How well do first-principles methods describe U2Ti3Si4 (P21/c)?

Volume: calculated: r2SCAN 17.67 Å³/atom | measured: 17.27 Å³/atom (diffraction)